| Crystal | Space group | Method | Result | experimental value |
|---|---|---|---|---|
| delafossite GaCuO2 | - | DFT-HSE06 | theoretical smallest direct gap 3.80 eV; density ρ 6.25 g cm⁻³; energy relative to the most stable decomposition products -20 meV per atom | density = 6.034 g/cm³ (X-ray); GaCuO2 (Pna21): optical gap = 1.47 eV (at an unstated temperature, by diffuse reflectance, on a powder) |
| TaLuBa2S6 | P2_1/c | DFT-HSE06 | theoretical smallest direct gap 1.83 eV; density ρ 5.50 g cm⁻³; energy relative to the most stable decomposition products 37 meV per atom | - |
| Mg3Be2N3F | P21/m | DFT-HSE06 | theoretical smallest direct gap 3.19 eV; density ρ 3.15 g cm⁻³; energy relative to the most stable decomposition products 68 meV per atom | - |
| ZnMg2As2 | I4_1/acd | DFT-HSE06 | theoretical smallest direct gap 1.60 eV | - |